DFT results

TlAlAs2 [P4/mmm, #123], P = 3 GPa / revPBE (remark: without LO-TO splitting) / highest Γ-point phonon frequency: 221 cm-1
ordered SnS1.75Se0.25 [R3m, #160] / PET-OMat-S (machine-learned potential) (remark: without LO-TO splitting) / highest Γ-point phonon frequency: 301 cm-1
V2RuNiSi2 [R3m, #160] / PET-OMat-S (machine-learned potential) (remark: without LO-TO splitting) / highest Γ-point phonon frequency: 300 cm-1
In3GaNSb3 [Pmm2, #25] / PET-OMAD-S (machine-learned potential) (remark: without LO-TO splitting) / highest Γ-point phonon frequency: 348 cm-1
MgH2 [P42/mnm], at 16 GPa / DFT-PBE (remark: without LO-TO splitting) / highest Γ-point phonon frequency: 1817 cm-1
4H diamond (carbon) [P63/mmc, #194] / DFT-r2SCAN (remark: without LO-TO splitting) / highest Γ-point phonon frequency: 1336 cm-1; vs measured: C (diamond, Fd-3m): highest zone-centre phonon 1331 cm⁻¹ (Raman)
ordered CdSe0.5Te0.5 [P3m1, #156], +3% (0001) biaxial strain / DFT-PBEsol (remark: without LO-TO splitting) / highest Γ-point phonon frequency: 172 cm-1
CdBr2 (cadmium dibromide), ultrathin sheet / DFT-r2SCAN (remark: without LO-TO splitting) / highest Γ-point phonon frequency: 181 cm-1
Ba2Ti2O5S [Pmm2, #25] / MACE-MPA-0 (machine-learned potential) (remark: without LO-TO splitting) / highest Γ-point phonon frequency: 720 cm-1
PtLiSi [F-43m], +1% biaxial strain in the (001) plane / DFT-PBEsol (remark: without LO-TO splitting) / highest Γ-point phonon frequency: 440 cm-1
ordered Sn0.75Si0.25C [P-43m, #215] / PET-OMAD-S (machine-learned potential) (remark: without LO-TO splitting) / highest Γ-point phonon frequency: 668 cm-1
SnGe11 [P3m1, #156] / DFT-r2SCAN (remark: without LO-TO splitting) / highest Γ-point phonon frequency: 287 cm-1
ZrSSe, sheet, +1% biaxial strain in its plane / DFT-PBEsol (remark: without LO-TO splitting) / highest Γ-point phonon frequency: 313 cm-1
GeSi3 [P3m1], +0.8% uniaxial strain along [0001] / DFT-PBEsol (remark: without LO-TO splitting) / highest Γ-point phonon frequency: 487 cm-1; vs measured: Si0.75Ge0.25 (diamond-type random alloy, Fd-3m): highest zone-centre phonon 502 cm⁻¹ (film, 300 K, Raman scattering)
NaAsF6 [Fm-3m] / DFT-PBEsol (remark: doubtful; without LO-TO splitting) / highest Γ-point phonon frequency: 663 cm-1
TiBiSc2O6 [R3, #146] / CHGNet 0.3.0 (machine-learned potential) (remark: without LO-TO splitting) / highest Γ-point phonon frequency: 503 cm-1